DFT results

Sc4BiSe3 (#47), H_i⁰, pure-element reservoirs, 32-atom supercell; DFT (LDA) (remark: doubtful: it includes the strain energy of another functional's geometry); energy of formation -0.09 eV
Mo3PdSe8 (#148); AM05; net magnetization 0.31 Bohr magnetons per atom
Ti2Nb2C3N (#166), (11-20)-oriented surface, 7.7 Å thick layer; DFT-r2SCAN; mean NN distance 2.085 Å; height difference between the highest and lowest nuclei in the film 6.355 Å; separation of the closest pair of atoms 1.998 Å
SrGeN2 (#14), Ge_i⁰, pure-element reservoirs, 32-atom supercell; DFT-r2SCAN; energy of formation 4.35 eV
Y2Pd2Pt4Si (#12); DFT-PBEsol; formation energy -1.04 eV atom⁻¹
PdTe4 (#53), P_Te (4-fold site), on 1 of 32 sublattice sites; rMS-RPBEl (remark: doubtful: it includes the strain energy of another functional's geometry); energy of substitution 0.62 eV
KPtF6 (potassium hexafluoroplatinate(V)) (#148); DFT-r2SCAN; a 7.344 Å; cell length c 7.255 Å; mass density 5.119 g cm⁻³; mean NN distance 2.021 Å; separation of the closest pair of atoms 1.909 Å; vs experiment: a = 7.41 Å (single crystal, 100 K, single-crystal X-ray diffraction)
Hf2PdH2 (#139), (101)-oriented surface, 12.2 Å thick layer; rMS-RPBEl; E_vac − EF 3.46 eV
NbPt3 (#59), Pd_Pt (site 2 of 2), on 1 of 24 sublattice sites; TM (remark: doubtful: it includes the strain energy of another functional's geometry); energy of substitution 0.24 eV
Mg2SiTe4 (#121); optB88-vdW; computed largest eigenvalue gap in the neighborhood of the Fermi level 1.790 eV; computed energy gap between occupied and unoccupied states 1.790 eV
Fe4Pt4Ni5 (#87); SOGGA; density of electronic states g(E) within roughly 0.4 eV on either side of the Fermi level 0.910 states/eV per atom; degree of spin polarisation around EF -52.44 %; largest local magnetic moment (spin contribution) 2.962 Bohr magnetons
Ta5Ru (#65); DFT-PBEsol; lowest Γ-point phonon frequency excluding acoustic modes (imaginary reported as negative) 104.2 cm^-1
ScCu5 (#191); LDA (VWN); density of electronic states g(E) within roughly 0.4 eV on either side of the Fermi level 0.597 states/eV per atom
ScPdSi (Pnma); DFT-PBEsol; cell volume per atom 16.1 A^3/atom
LaAgSeTe (#14); DFT-HSE06; formation energy -1.42 eV atom⁻¹
InAl3B4As8 (#8); TM; density of electronic states g(E) within roughly 0.4 eV on either side of the Fermi level 0.091 states/eV per atom